formula	symmetry	system	functional	remark	result	lab value
Cu5Ge	R32	+1.6% biaxial strain in the (0001) plane	r²SCAN	-	density of states within about 0.2 eV of the Fermi level 0.294 states/eV per atom; energy relative to the unstrained cell 5.009 meV/atom; mean in-plane stress, positive in tension 3.918 GPa	-
tetragonal AlAs6Ga3In2	P-4m2	-	r²SCAN	-	volume 24.6 Å³ per atom	-
In2Al2SbAs3	Cm	-	DFT-LDA	-	volume 26.2 Å³ per atom	-
rhombohedral CoF6Ir	R-3	pressurized to 3 GPa	PBEsol+SOC	-	magnetic moment 0.42 μB per atom	-
InGaB2As4	Amm2	-	HISS	-	volume 18.8 Å³ per atom	-
Heusler Ni2ScSn	-	-	r²SCAN	-	density 7.796 g/cm³; mean distance to the nearest neighbour 2.689 Å; lattice constant a 6.210 Å; mean distance from the Sc site to its 8 nearest neighbours 2.689 Å	a = 6.228 Å (diffraction)
NbTaMo4	Cmm2	-	vdW-DF-cx	doubtful: it includes the strain energy of another functional's geometry	formation energy -0.07 eV per atom	-
triclinic Br2Cu2HgI2	P1	-	PET-OMat-S (machine-learned potential)	-	shear modulus (Hill average) 7.73 GPa; Young's modulus (Hill average) 20.01 GPa; Poisson's ratio (Hill average) 0.295; longitudinal speed of sound in a polycrystal 2.201 km/s; transverse speed of sound in a polycrystal 1.186 km/s; elastic Debye temperature 124.1 K	-
trigonal Hg2Mg4SeTe5	P3m1	+1.6% uniaxial deformation along [11-20]	r²SCAN	-	volume 33.4 Å³ per atom	-
monoclinic Al2As4Sr3	C2/c	pressurized to 0.5 GPa	GGA-PBEsol	-	lowest optical phonon at the zone centre (negative if imaginary) 55.05 cm⁻¹	-
CdB2SiO6	R-3	-	SCAN+rVV10	-	electron effective mass 0.57 electron masses	-
SnO	Pca21	at 2 GPa	r2SCAN+rVV10	-	lowest optical phonon at the zone centre (negative if imaginary) 84.46 cm⁻¹	-
trigonal BaO8TiV2	P-3m1	-	GGA-PBEsol	doubtful	hole mass (harmonic mean over directions) 2.161 m_e	-
cubic Cd8Ni3Pd	Pm-3m	-	MACE-MPA-0 (machine-learned potential)	-	lowest optical phonon at the zone centre (negative if imaginary) 65.49 cm⁻¹	-
orthorhombic GaO3Sb	Pcca	-	r²SCAN	without LO-TO splitting	highest zone-center phonon 806 cm⁻¹	-
L12 Fe3Pt	-	-	MACE-MPA-0 (machine-learned potential)	-	formation energy -0.07 eV per atom	-
cubic F6LiTa	Fm-3m	-	HSE	-	theoretical smallest direct gap 8.398 eV	-
rhombohedral BeCs4Sb2	R-3m	-	PET-OMat-S+D3(BJ) (machine-learned potential)	-	lowest optical phonon at the zone centre (negative if imaginary) 25.88 cm⁻¹; mean lattice thermal conductivity at 300 K 0.417 W/(m K); lattice thermal conductivity across the c axis at 300 K 0.426 W/(m K); lattice thermal conductivity along the c axis at 300 K 0.401 W/(m K); mean lattice thermal conductivity at 300 K with a single isotope of each element 0.417 W/(m K)	-
tetragonal Gd2InOSc	P4/mmm	-	WC	not the ground state	density of states within about 0.2 eV of the Fermi level 0.887 states/eV per atom; spin polarisation near the Fermi level -27.84 %; largest spin moment on one atom 6.974 μB	-
rhombohedral AgBr6LiTe	R3	-	PET-MAD-S 1.6+D3(BJ) (machine-learned potential)	-	shear modulus (Hill average) 8.33 GPa; Young's modulus (Hill average) 21.25 GPa; highest zone-centre vibration of the computed cell 239.1 cm⁻¹; Poisson's ratio (Hill average) 0.276	-
tetragonal ordered AlP0.5As0.5	P-4m2	pressurized to 4 GPa	GGA-PBEsol	doubtful	mean electronic relative permittivity 8.819; long-wavelength refractive index (mean over directions) 2.970	-
tetragonal AlCu2Mg8Zn	P422	+0.5% uniaxial deformation along [001]	r²SCAN	-	lattice constant a 6.633 Å; lattice constant c 5.169 Å; density 3.022 g/cm³; mean distance to the nearest neighbour 2.705 Å; shortest distance from Mg to its first shell of neighbours 2.765 Å; longest distance from Mg to its first shell of neighbours 3.563 Å	-
tetragonal Ag8ScTa	P4/m	-	OFR2	-	density of states within about 0.2 eV of the Fermi level 0.330 states/eV per atom	-
rhombohedral Al2PtSr	R-3m	-	PET-OMat-S (machine-learned potential)	without LO-TO splitting	highest zone-center phonon 343 cm⁻¹	-